{"formula": "cubic Nb3W5", "sg": "Im-3m, cubic", "xc": "PET-OMat-S (machine-learned potential)", "shear modulus (Hill average) [GPa]": 82.74, "Young's modulus (Hill average) [GPa]": 223.2, "elastic constant C11 [GPa]": 384.6, "elastic constant C12 [GPa]": 176.2, "elastic constant C44 [GPa]": 70.89, "Poisson's ratio (Hill average)": 0.349}
{"formula": "monoclinic InAlO2", "sg": "Cm, monoclinic", "xc": "r2SCAN+rVV10", "lowest optical phonon at the zone centre (negative if imaginary) [cm⁻¹]": 37.69}
{"formula": "ZrSnSe4", "sg": "C2/m", "case": "on the lattice of ZrTiSe4", "xc": "rVV10", "calculated band gap [eV]": 0.00}
{"formula": "tetragonal FeCoNi2", "sg": "P4/mmm, tetragonal", "case": "(001)-plane biaxial strain: +1%", "xc": "PBEsol+DMFT", "largest lasting moment of a d shell in the paramagnet [μB]": 2.406, "largest instantaneous moment of a d shell [μB]": 2.678}
{"formula": "cubic Mg3NSb", "sg": "Pm-3m, cubic", "case": "at p = 5 GPa", "xc": "hybrid DFT (HSE06)", "calculated band gap [eV]": 1.52, "measured": "Mg3NSb (Pm-3m): smallest direct gap 1.3 eV (film, 295 K, optical absorption onset)"}
{"formula": "monoclinic Ga2SeS4", "sg": "C2/m, monoclinic", "xc": "HSE06+D3(BJ)", "hole mass (harmonic mean over directions) [m_e]": 0.693, "shear modulus (Hill average) [GPa]": 19.24, "Young's modulus (Hill average) [GPa]": 46.64, "highest zone-centre vibration of the computed cell [cm⁻¹]": 428.2, "Poisson's ratio (Hill average)": 0.212}
{"formula": "ScAlPAs", "sg": "R3m", "case": "+0.5% biaxial strain in the (11-20) plane", "xc": "DFT (r2SCAN)", "static permittivity": 11.4}
{"formula": "cubic Sc3ZnC", "sg": "Pm-3m, cubic", "xc": "MS2", "density of states within about 0.4 eV of the Fermi level [states/eV per atom]": 0.872}
{"formula": "Y6Sb3TeSe2", "sg": "C2/m", "xc": "MACE-MPA-0 (machine-learned potential)", "shear modulus (Hill average) [GPa]": 34.94, "Young's modulus (Hill average) [GPa]": 87.77, "highest zone-centre vibration of the computed cell [cm⁻¹]": 174.7, "energy of mixing from Y2SbTe and Y2SbSe in the P4/mmm structure [meV/atom]": -1.518, "Poisson's ratio (Hill average)": 0.256, "longitudinal speed of sound in a polycrystal [km/s]": 4.266}
{"formula": "CsOsF6", "sg": "R-3m", "case": "+2.4% shear strain between [1-100] and [11-20]", "xc": "MACE-MPA-0 (machine-learned potential)", "energy relative to the unstrained cell [meV/atom]": 0.291, "shear stress [GPa]": 0.183}
{"formula": "rhombohedral Hf2TiN2", "sg": "R-3m, rhombohedral", "case": "+2.25% shear deformation between [0001] and [1-100]", "xc": "PET-OMAD-S (machine-learned potential)", "lowest optical phonon at the zone centre (negative if imaginary) [cm⁻¹]": 91.71}
{"formula": "monoclinic Sr3In2As4", "sg": "C2/m, monoclinic", "xc": "r2SCAN+D3(BJ)", "volume [Å³ per atom]": 29.6}